With EAM (force field), we obtain for purple plague (AuAl2) (ε_[001] = +0.8%, uniaxial) an atomic volume of 19.8 Å^3/atom. In experiments on unstrained AuAl2 (Fm-3m), the volume is 18.00 Å³/atom (diffraction). Calculations on rubidium potassium titanium chloride (RbKTiCl6) (#216) (ε_[001] = -0.5%, uniaxial) with DFT-PBE yield an atomic volume of 28.7 Å^3/atom. With DFT-PBE, we obtain for gallium aluminum antimonide (Ga2Al3Sb5) (#119) an atomic volume of 30.2 Å^3/atom. Calculations on lead mercury selenide (PbHgSe2) (#187) (under 0.5 GPa) with optB88-vdW yield an atomic volume of 34.6 Å^3/atom. Calculations on indium gallium nitride (InGaN2) (#166) with PET-MAD-S 1.6 (machine-learned potential) yield an atomic volume of 11.0 Å^3/atom. Calculations on the Pt-In-Ga compound Pt4In5Ga3 (#215) with MACE-MPA-0 (machine-learned potential) yield an atomic volume of 21.2 Å^3/atom. With DFT (LDA), we obtain for B2NP (#156) an atomic volume of 8.6 Å^3/atom. With MACE-MPA-0 (machine-learned potential), we obtain for Ag2GeO2 (#15) (ε_[001] = +3%, uniaxial) an atomic volume of 16.7 Å^3/atom. Calculations on niobium tungsten tantalum selenide (NbW2TaSe8) (#156) with PBE+D3(BJ) yield an atomic volume of 20.6 Å^3/atom. With DFT-PBEsol, we obtain for yttrium aluminum oxide (YAlO3) (#155) (under 6 GPa) an atomic volume of 11.0 Å^3/atom. Experimentally, YAlO3 (P63/mmc) at ambient pressure has a volume of 12.34 Å³/atom (diffraction). Calculations on rock-salt ScSb (Fm-3m) with DFT-PBE yield an atomic volume of 25.4 Å^3/atom. When it is measured, the volume is 25.14 Å³/atom (diffraction). With DFT-PBEsol, we obtain for YIn4N5 (C2/m) an atomic volume of 12.9 Å^3/atom. Calculations on Sr2BiNbO6 (P4/mmm) with DFT (r2SCAN) yield an atomic volume of 15.2 Å^3/atom. With DFT (r2SCAN), we obtain for HfZr3C2Ge2 (#35) an atomic volume of 21.0 Å^3/atom. With DFT-PBEsol, we obtain for wurtzite MgS (#186) an atomic volume of 22.5 Å^3/atom. In the lab, MgS (Fm-3m) shows a volume of 17.61 Å³/atom (diffraction). Calculations on ZrSiO4 (Cm) with DFT-PBEsol yield an atomic volume of 23.4 Å^3/atom. Measurements on ZrSiO4 (I41/amd) find a volume of 10.93 Å³/atom (diffraction). Calculations on cesium sodium iodide (Cs2NaI3) (#164) with LAK yield an atomic volume of 49.4 Å^3/atom. With PBE+D3(BJ), we obtain for chalcopyrite CuTlSe2 (biaxial ε∥ = +1.5%, (001) plane) an atomic volume of 26.2 Å^3/atom. Experimentally, unstrained CuTlSe2 (I-42d) has a volume of 24.81 Å³/atom (diffraction). Calculations on c-Si with PET-OMat-S (machine-learned potential) yield an atomic volume of 20.4 Å^3/atom. In experiments on it, the volume is 20.02 Å³/atom (298 K, diffraction). Calculations on hafnium zirconium sulfide (HfZr3S8) (#111) (under 1.5 GPa) with SevenNet-l3i5+D3(BJ) (machine-learned potential) yield an atomic volume of 20.1 Å^3/atom. Calculations on hafnium titanium germanide (HfTiGe2) (#65) with optB86b-vdW yield an atomic volume of 17.4 Å^3/atom. Calculations on lithium niobium tantalum oxide (Li2NbTaO6) (#148) with PET-OMat-S (machine-learned potential) yield an atomic volume of 11.0 Å^3/atom. Calculations on the Au-Ag-Sn compound Au3Ag3Sn2 (#38) (biaxial ε∥ = -3.6%, (001) plane) with DFT-PBE yield an atomic volume of 19.3 Å^3/atom. With DFT-PBE, we obtain for ZrTiSi2 (P2/m) an atomic volume of 16.4 Å^3/atom. With DFT (r2SCAN), we obtain for calcium magnesium bismuth fluoride (CaMgBiF) (#129) an atomic volume of 22.4 Å^3/atom. Calculations on cesium thallium bismuth bromide (Cs2TlBiBr6) (#139) with DFT-PBE yield an atomic volume of 44.2 Å^3/atom. With DFT (r2SCAN), we obtain for zinc sulfide (ZnS) (#156) (ε_[1-100] = +0.8%, uniaxial) an atomic volume of 19.6 Å^3/atom. Measurements on unstrained ZnS (4-layer polytype, P63mc) find a volume of 19.81 Å³/atom (diffraction). With Stillinger-Weber (force field), we obtain for HgZnSSe (R3m) an atomic volume of 24.0 Å^3/atom. Calculations on zincblende ZnO (biaxial ε∥ = -1.5%, (111) plane) with DFT (r2SCAN) yield an atomic volume of 11.6 Å^3/atom. Experimentally, unstrained ZnO (P63mc) has a volume of 11.90 Å³/atom (298 K, diffraction). Calculations on Sb2AlP2As (#156) with DFT-PBEsol yield an atomic volume of 27.9 Å^3/atom. With PBE+D3(BJ), we obtain for silver gallium sulfide (AgGaS2) (#160) an atomic volume of 19.1 Å^3/atom. When AgGaS2 (I-42d) is measured, the volume is 21.30 Å³/atom (diffraction). Calculations on InGa2BN4 (P3m1) with PET-OMat-S (machine-learned potential) yield an atomic volume of 11.3 Å^3/atom.